At the rev-vdW-DF2 level, Ge3SbO4F3 (R3) shows a volume of 16.4 Å³/atom. At the HSE12 level, Li2InNiF8 (Cmmm) (at 6 GPa) shows a theoretical band gap of 4.09 eV. According to r2SCAN+D3(BJ), C10H8I2N2Pt (C2/c) (at 1.5 GPa) has a theoretical band gap of 1.70 eV. At the MACE-MPA-0 (machine-learned potential) level, wurtzite CdSe (P63mc) shows a volume of 30.3 Å³/atom. As measured, CdSe (P63mc) has a volume of 28.05 Å³/atom (diffraction). According to DFT (LDA), NbSnPtTe6 (R3) has a density of states within about 0.2 eV of the Fermi level of 0.475 states/eV per atom. According to DFT (PBEsol), BeCu2GeS4 (Fmm2) (remark: doubtful: it relaxed to a cell whose proportions differ from the given one's by over 8%) has an onset of strong absorption (10 per μm) of 1.878 eV, a reflectance at 589 nm of 26.90 %, a refractive index at 589 nm of 3.054, an extinction coefficient at 589 nm of 0.525, a refractive index at 193 nm of 2.535 and an extinction coefficient at 193 nm of 1.775. According to DFT (PBEsol), IrCuZnGa (I-4m2) (+1.2% biaxial strain in the (001) plane) has a density of states within about 0.2 eV of the Fermi level of 0.319 states/eV per atom, a mean Fermi velocity of 7.204 10⁵ m/s, an energy relative to the unstrained cell of 1.450 meV/atom and a mean in-plane stress, positive in tension of 1.631 GPa. At the DFT (LDA) level, Pd2SiS6 (C2/m) shows a hole mass (harmonic mean over directions) of 1.099 m_e. According to DFT (LDA), BiSbP2Te6 (Cm) (-4.5% biaxial strain in the (100) plane) has a density of states within about 0.2 eV of the Fermi level of 0.046 states/eV per atom. At the DFT (PBEsol) level, Ca4CdPb2 intermetallic (R-3m) shows a density of 5.232 g/cm³, a mean distance to the nearest neighbour of 3.261 Å, a lattice constant a of 5.369 Å, a lattice constant c of 26.21 Å and a mean distance from the Cd site to its 8 nearest neighbours of 3.288 Å. At the DFT (r2SCAN) level, YCrGa5 intermetallic (P4/mmm) (spins ferromagnetic) shows an energy of formation of -0.36 eV/atom. According to DFT (r2SCAN), CrB-type YGe has a density of states within about 0.2 eV of the Fermi level of 0.456 states/eV per atom, a mean Fermi velocity of 4.974 10⁵ m/s, a shear modulus (Hill average) of 58.15 GPa, a Young's modulus (Hill average) of 141.9 GPa, a Poisson's ratio (Hill average) of 0.220 and a longitudinal speed of sound in a polycrystal of 5.239 km/s. At the DFT (LDA) level, Sn3Zn2SeTe4 (R3m) shows a density of states within about 0.2 eV of the Fermi level of 0.134 states/eV per atom. At the DFT (r2SCAN) level, MgCd4S3Se2 (R3m) shows a hole mass (harmonic mean over directions) of 0.449 m_e. At the EV93 level, K2AgAuSe2 (potassium silver gold selenide) (C2/m) (on the lattice of K2AgAuS2) shows a hole mass (harmonic mean over directions) of 0.865 m_e. According to PET-OMat-S (machine-learned potential), TaPt2 (Immm) (remark: without LO-TO splitting) has a top optical phonon of 166 cm-1. According to SevenNet-0 (machine-learned potential), Tl2LiTiCl6 (P-3m1) has a volume of 27.6 Å³/atom. According to DFT (PBEsol), K2AlGaS4 (potassium aluminum gallium sulfide) (C2) (on the lattice of Rb2AlGaS4) (remark: doubtful) has a hole mass (harmonic mean over directions) of 2.067 m_e. At the optB88-vdW level, Mg3ZnPb2S4Se2 (P1) (-1.5% biaxial strain in the (001) plane) shows a theoretical smallest direct gap of 2.044 eV. At the DFT (PBEsol) level, Rb2LiAsF6 (Fm-3m) (-2.4% uniaxial strain along [001]) shows a theoretical band gap of 4.49 eV. At the SCAN level, Pd3Sn4 intermetallic (C2/m) (remark: doubtful: it includes the strain energy of another functional's geometry) shows an energy of formation of -0.47 eV/atom. At the DFT (r2SCAN) level, Fe6In2N (iron indium nitride) (Fm-3m) (remark: doubtful) shows a volume of 12.9 Å³/atom. At the hybrid DFT (HSE06) level, TaMo3Pt2Co2 intermetallic (Fmm2) shows an energy of formation of -0.05 eV/atom. According to DFT (r2SCAN), Ni2VTaO6 (nickel vanadium tantalum oxide) (R3) (remark: doubtful) has a mean electron mass of 8.00 m_e.